Calculated properties

formula	symmetry	system	theory	remark	result	experiment
ErF8Li2Yb	I-4	-	hybrid DFT (HSE06)	4f moments left out	largest spin moment on one atom 2.957 μB	-
NbSe4Te2V2	P3m1	spins ferromagnetic	HSE06+D3(BJ)	-	largest spin moment on one atom 1.322 μB	-
Ti2Nb2CrN5	R3m	-	hybrid DFT (HSE06)	-	largest spin moment on one atom 2.474 μB	-
CoNi2Y	R3m	-	DFT (PBE)	-	largest spin moment on one atom 1.330 μB	-
Hf2S2Se4V	P-3m1	-1.6% uniaxial strain along [0001]	HSE06+D3(BJ)	-	largest spin moment on one atom 1.316 μB; energy relative to the unstrained cell 1.073 meV/atom; uniaxial stress, positive in tension -1.006 GPa	-
Co2HfS8Zr2	C2/m	on the lattice of Mn2HfZr2S8	DFT (r2SCAN)	doubtful: the cell isn't fully relaxed	largest spin moment on one atom 2.518 μB	-
Ca3NiN2O	P4/mmm	-	hybrid DFT (HSE06)	not the ground state	largest spin moment on one atom 1.239 μB	-
alpha-MoNiO4	-	-	B3PW91	-	largest spin moment on one atom 1.700 μB	ordered moment = 1.62 μB (for Ni, 1.5 K, neutron powder diffraction)
As2BaCr2O8	P1	-	DFT (r2SCAN)	-	largest spin moment on one atom 3.710 μB	-
Br3Mo	Pm-3m	-	HSEsol	not the ground state; doubtful: the result may owe much to the strain of another method's geometry	largest spin moment on one atom 2.419 μB	-
CrO2Sn	P6_3/mmc	spins 90° spiral	DFT (PBEsol)	-	largest spin moment on one atom 2.831 μB; energy relative to the parallel start 1.504 meV per Cr atom	-
FeOI	P2/c	-	AK13	-	largest spin moment on one atom 3.882 μB	-
HfS6TaV	R3	-	HSE06+D3(BJ)	-	largest spin moment on one atom 1.802 μB	-
O12V2W3	Pbcn	-	r²SCAN+D3(BJ)-ATM	-	largest spin moment on one atom 1.558 μB	-
CsKMoOF5	Imm2	+2% biaxial strain in the (010) plane	HSEsol	-	largest spin moment on one atom 0.900 μB	-
CoRh4Si2	R-3m	spins up-up-down	optB86b-vdW	-	largest spin moment on one atom 1.634 μB	-
AgMn2SnTe4	I-42m	-	DFT (r2SCAN)	-	largest spin moment on one atom 4.288 μB	-
Pb2FeSbO6	Fm-3m	-	DFT (r2SCAN)	not the ground state	largest spin moment on one atom 4.125 μB	-
Sr2CrTaO6	Fm-3m	spins alternating (001) planes	HLE17	-	largest spin moment on one atom 2.891 μB	-
V2Hf2O7	C2/m	-	DFT (r2SCAN)	-	largest spin moment on one atom 1.876 μB	-
MgFeSn	P4/nmm	spins 90° spiral	WC	-	largest spin moment on one atom 2.087 μB; energy relative to the parallel start 56.52 meV per Fe atom	-
Li2Te3U	C2/m	-	PBEsol+U	-	largest spin moment on one atom 2.450 μB	-
Cl6FeKY	P312	-	TPSS	-	largest spin moment on one atom 3.538 μB	-
CCoSc	P4_2/mmc	spins alternating (110) planes	r²SCAN-L	doubtful	largest spin moment on one atom 0.840 μB	-
GeSeU	I4/mmm	-	HISS	-	largest spin moment on one atom 2.313 μB	ordered moment = 0.3 μB (UGeTe type, for U)
HoPo	I4/mmm	-	DFT (PBEsol)	-	largest spin moment on one atom 3.335 μB	-
TlNiAlF6	P312	-	hybrid DFT (HSE06)	-	largest spin moment on one atom 1.795 μB	-
F3H6O3V	R3m	-	DFT (PBEsol)	-	largest spin moment on one atom 1.843 μB; median energy of the optical transitions 10.45 eV	-
AlNa2NiO4	P2/m	at 6 GPa	DFT (PBEsol)	not the ground state	largest spin moment on one atom 0.756 μB	-
Cr5CsSe8	C2/m	at 0.5 GPa	DFT (r2SCAN)	-	largest spin moment on one atom 3.191 μB	-
NbVF6	I4/mmm	-	hybrid DFT (HSE06)	-	largest spin moment on one atom 2.618 μB	-
SmO2	C2/m	-	mTASK	-	largest spin moment on one atom 4.954 μB	-